First-principles data

crystal  space group  functional  V/N [Å³/atom]  experiment
monoclinic C7H4Cl2O  P21  DFT (LDA)  11.2  volume = 12.56 Å³/atom (120 K, diffraction)
Mg3Cu2O5  Immm  SevenNet-l3i5 (machine-learned potential)  10.2  -